DFT results

- Sn2PdRuTa2 (space group I-42d): HSE06 calculated E_g (direct) 1.59 eV, calculated band gap in the presence of spin-orbit coupling 1.07 eV, calculated smallest direct gap including spin–orbit coupling (SOC) 1.39 eV
- AlYSe3 (space group Cm): HSE06 calculated E_g (direct) 2.07 eV, calculated band gap in the presence of spin-orbit coupling 1.97 eV
- FeLuSr2O6 (space group Fm-3m): HSE06 calculated E_g (direct) 2.61 eV
- Np2YK3S6 (space group C2/m): HSE06 calculated E_g (direct) 1.78 eV
- Ag3VSe4 (space group P-43m): HSE06 calculated E_g (direct) 1.81 eV, calculated band gap in the presence of spin-orbit coupling 1.55 eV
- Ca2GaNbO6 (space group C2/m): HSE06 calculated E_g (direct) 5.06 eV, calculated band gap in the presence of spin-orbit coupling 5.05 eV
- AlFeCs2Se4 (space group C2): HSE06 calculated E_g (direct) 2.50 eV
- alpha-strontium metatantalate: HSE06 calculated E_g (direct) 4.86 eV, calculated band gap in the presence of spin-orbit coupling 4.84 eV, calculated smallest direct gap including spin–orbit coupling (SOC) 4.84 eV [measured: band gap = 4.4 eV (orthorhombic), band gap = 4.4 eV (powder, diffuse-reflection absorption spectroscopy)]
- BiIr2Hf2Sb (space group Pm): r²SCAN calculated E_g (direct) 0.49 eV, calculated band gap in the presence of spin-orbit coupling 0.36 eV
- YbNaP2S6 (space group P-1): HSE06 calculated E_g (direct) 1.43 eV
- KCmTe2 (space group R-3m): HSE06 calculated E_g (direct) 1.98 eV, calculated band gap in the presence of spin-orbit coupling 1.72 eV
- Zn3PAt3 (space group Pm): HSE06 calculated E_g (direct) 2.11 eV, calculated band gap in the presence of spin-orbit coupling 1.30 eV, calculated smallest direct gap including spin–orbit coupling (SOC) 1.30 eV
- VAg3S4 (space group Pmn21): HSE06 calculated E_g (direct) 1.69 eV, calculated band gap in the presence of spin-orbit coupling 1.39 eV
- Cu3CrP4O16 (space group Pm): r2SCAN+U calculated E_g (direct) 0.23 eV
- CrNdO4Cl (space group C2/m): HSE06 (remark: 4f levels left out) calculated E_g (direct) 3.05 eV
- CrMgAs2O7 (space group P21/c): HSE06 calculated E_g (direct) 2.80 eV
- Tb2PmK3Se6 (space group C2/m): HSE06 (remark: 4f levels left out) calculated E_g (direct) 3.16 eV
- C18H30O2 (space group P-1): r2SCAN+rVV10 calculated E_g (direct) 3.69 eV
- Ni4ZrHf2Sb4 (space group I-42m): HSE06 calculated E_g (direct) 1.24 eV, calculated band gap in the presence of spin-orbit coupling 0.86 eV, calculated smallest direct gap including spin–orbit coupling (SOC) 1.24 eV
- NbAg7S6 (space group P1): HSE06 calculated E_g (direct) 1.94 eV, calculated band gap in the presence of spin-orbit coupling 1.71 eV
- C7H6N4O2 (space group P21/c): HSE06 calculated E_g (direct) 3.35 eV, calculated band gap in the presence of spin-orbit coupling 3.35 eV
- Ce2Te7O17Cl2 (space group P2/c): r²SCAN calculated E_g (direct) 1.54 eV, calculated band gap in the presence of spin-orbit coupling 1.41 eV
- fersmite (calcium metaniobate): HSE06 calculated E_g (direct) 5.43 eV, calculated band gap in the presence of spin-orbit coupling 5.34 eV
- VRaF6 (space group C2/m): HSE06 calculated E_g (direct) 3.33 eV, calculated band gap in the presence of spin-orbit coupling 3.24 eV